{"formula": "Rb2N2F", "sg": "C2/m, #12", "xc": "r2SCAN meta-GGA", "volume per atom [Å3/atom]": 21.5}
{"formula": "SrPbCr2O8", "sg": "I-4m2, #119", "xc": "PET-OMAD-S (machine-learned potential)", "volume per atom [Å3/atom]": 15.4}
{"formula": "NbMoAl6", "sg": "P4/mmm, #123", "case": "-3% axial strain in the [001] direction", "xc": "optB88-vdW", "volume per atom [Å3/atom]": 15.3}
{"formula": "Ru2Rh4CoCu", "sg": "C222, #21", "xc": "HSE06 hybrid DFT", "remark": "doubtful", "volume per atom [Å3/atom]": 13.3}
{"formula": "BeCu2GeS4", "sg": "Fmm2, #42", "xc": "GGA-PBEsol", "remark": "doubtful: it relaxed to a cell whose proportions differ from the given one's by over 8%", "volume per atom [Å3/atom]": 16.8}
{"formula": "Bi6Se4S2Te3", "sg": "C2/m, #12", "xc": "GFN1-xTB (tight binding)", "volume per atom [Å3/atom]": 26.5}
{"formula": "CaGaP2O8", "sg": "C2/m, #12", "xc": "r2SCAN meta-GGA", "volume per atom [Å3/atom]": 12.0}
{"formula": "Ta3Nb2WC6", "sg": "P3m1, #156", "xc": "r2SCAN meta-GGA", "volume per atom [Å3/atom]": 11.1}
{"formula": "NaTi2O4", "sg": "Fd-3m, #227", "measured": "NaTi2O4 (Pnma): volume = 10.51 Å³/atom (diffraction)", "xc": "SevenNet-l3i5 (machine-learned potential)", "volume per atom [Å3/atom]": 11.8}
{"formula": "InAlSe2", "sg": "I-42d", "case": "at 1 GPa", "xc": "HSE06 hybrid DFT", "volume per atom [Å3/atom]": 27.0}
{"formula": "CuPdAu7", "sg": "P-31m, #162", "xc": "PET-OMat-S (machine-learned potential)", "volume per atom [Å3/atom]": 17.0}
{"formula": "WTiMo2S8", "sg": "Imm2", "case": "+0.8% uniaxial strain along [001]", "xc": "rev-vdW-DF2", "volume per atom [Å3/atom]": 18.1}